Simulation summary

Compound & Symmetry & System & Functional & Result & observed \\
\hline
Cd4STe3 & Pmm2 & - & hybrid DFT (HSE06) & calculated smallest direct gap 1.344 eV & - \\
RbTaSCl$_{4}$ & C2 & +1% biaxial strain parallel to (010) & hybrid DFT (HSE06) & calculated smallest direct gap 3.614 eV & - \\
CaO & P63/mmc & - & hybrid DFT (HSE06) & calculated smallest direct gap 5.113 eV & CaO (phase not stated): smallest direct gap = 6.93 eV (85 K, from exciton states) \\
chalcopyrite magnesium germanium phosphide & - & +2% biaxial strain parallel to (100) & HISS+SOC & calculated smallest direct gap 2.474 eV; energy relative to the unstrained cell 6.038 meV/atom; mean in-plane stress, positive in tension 2.184 GPa & unstrained MgGeP2 (sphalerite, F-43m): band gap = 2.0 eV \\
skippenite (Bi2Se2Te) & R-3m & - & r²SCANh & calculated smallest direct gap 1.392 eV & Bi2Se2Te (alloy, R-3m): band gap = 0.25 eV (ARPES at 10-80 K) \\
YAP (yttrium orthoaluminate) & - & under 3 GPa pressure & DD-r²SCANH & calculated smallest direct gap 8.683 eV & - \\
CsRbHgO$_{2}$ & I4mm & - & AM05 & calculated smallest direct gap 2.059 eV & - \\
RaMgAsH & P3m1 & - & r²SCAN+SOC & calculated smallest direct gap 2.547 eV & - \\
NaAl$_{2}$S$_{3}$I & Cm & biaxially strained by -2.25% in the (001) plane, cell otherwise fixed & hybrid DFT (HSE06) & calculated smallest direct gap 3.498 eV & - \\
Hf$_{2}$SnS$_{2}$Se$_{4}$ & P3m1 & +2% axial strain in the [11$\bar{2}$0] direction & DD-r²SCANH+SOC & calculated smallest direct gap 2.092 eV & - \\
NaInSe2 & P-3m1 & -3% biaxial strain in the (0001) plane & DFT (r2SCAN) & calculated smallest direct gap 1.859 eV & - \\
Sn$_{2}$PtS$_{5}$Se & P3m1 & - & rVV10 & calculated smallest direct gap 1.088 eV & - \\
CuInAl$_{3}$GaO$_{8}$ & R3m & -0.5% biaxial strain parallel to (0001) & hybrid DFT (HSE06) & calculated smallest direct gap 1.506 eV; energy relative to the unstrained cell 0.544 meV/atom; mean in-plane stress, positive in tension -1.730 GPa & - \\
chalcopyrite magnesium germanium arsenide & - & - & GLLB-SC & calculated smallest direct gap 1.599 eV & - \\
MgSnBr6 & R-3 & -1.5% biaxial strain in the (0001) plane & GW (G0W0 from HSE06) & calculated smallest direct gap 3.229 eV & - \\
Sr$_{2}$BN$_{2}$Cl & R$\bar{3}$m & fixed Sr$_{2}$BN$_{2}$Br cell & DFT (r2SCAN) & calculated smallest direct gap 3.185 eV & - \\
r-boron nitride & R3m & -1.5% biaxial strain parallel to (0001) & hybrid DFT (HSE06) & calculated smallest direct gap 6.239 eV & BN (hexagonal (layered), P63/mmc): smallest direct gap = 6.42 eV (film, 300 K, photocurrent excitation spectroscopy) \\
CsRbLiRhBr$_{6}$ & P3m1 & -1.5% biaxial strain parallel to (11$\bar{2}$0) & hybrid DFT (HSE06) & calculated smallest direct gap 2.823 eV & - \\
K$_{2}$HgTe & Fm$\bar{3}$m & - & rMS-RPBEl & calculated smallest direct gap 2.097 eV & - \\
SrThF$_{6}$ & R$\bar{3}$ & - & r²SCAN0 & calculated smallest direct gap 9.977 eV & - \\
B20 ruthenium monosilicide & - & -1.5% axial strain in the [001] direction & hybrid DFT (HSE06) & calculated smallest direct gap 0.845 eV; energy relative to the unstrained cell 2.244 meV/atom; uniaxial stress, positive in tension -3.797 GPa & unstrained RuSi (P213): band gap = 0.26 eV (electrical transport) \\
chlorine & Fmmm & under 2 GPa pressure & HSE06+D3(BJ) & calculated smallest direct gap 2.409 eV & - \\
weberite-type La$_{3}$TaO$_{7}$ & Cmcm & -1% axial strain in the [010] direction & r²SCAN+SOC & calculated smallest direct gap 4.030 eV & unstrained La3TaO7 (orthorhombic weberite, Cmcm): band gap = 4.6 eV \\
magnesium germanium nitride & R3m & +1% strain along the [0001] axis, no transverse cell relaxation & r²SCAN50 & calculated smallest direct gap 4.635 eV; energy relative to the unstrained cell 1.157 meV/atom; uniaxial stress, positive in tension 3.516 GPa & MgGeN2 (Pna21): band gap = 4.28 eV (film, optical transmittance) \\
Cs$_{3}$ClBr$_{2}$ & P$\bar{3}$m1 & - & hybrid DFT (HSE06) & calculated smallest direct gap 5.551 eV & - \\
rock-salt gallium nitride & - & -2% axial strain in the [001] direction & MVS & calculated smallest direct gap 4.012 eV & unstrained GaN (wurtzite, P63mc): band gap = 3.42 eV (300 K) \\
KNaTiF6 & P312 & +3% biaxial strain in the (10-10) plane & evGW0@r²SCAN & calculated smallest direct gap 11.12 eV & - \\
BSi$_{2}$As & I$\bar{4}$2d & +0.75% biaxial strain parallel to (001) & evGW0@r²SCAN & calculated smallest direct gap 0.652 eV & - \\
B3 beryllium selenide & - & +4.5% [001]/[110] shear strain & hybrid DFT (HSE06) & calculated smallest direct gap 5.018 eV & unstrained BeSe (zincblende, F-43m): smallest direct gap = 5.5 eV (direct gap at zone centre) \\
Pb$_{3}$Sn$_{3}$S$_{4}$Se$_{2}$ & P3m1 & +2% strain along the [0001] axis, no transverse cell relaxation & hybrid DFT (HSE06) & calculated smallest direct gap 0.604 eV & - \\
AgZn2InSe4 & I-42m & -4.5% biaxial strain in the (001) plane & hybrid DFT (HSE06) & calculated smallest direct gap 1.369 eV; energy relative to the unstrained cell 20.79 meV/atom; mean in-plane stress, positive in tension -3.007 GPa & - \\
CaZn$_{5}$S$_{4}$Te$_{2}$ & P3m1 & - & hybrid DFT (HSE06) & calculated smallest direct gap 1.068 eV & - \\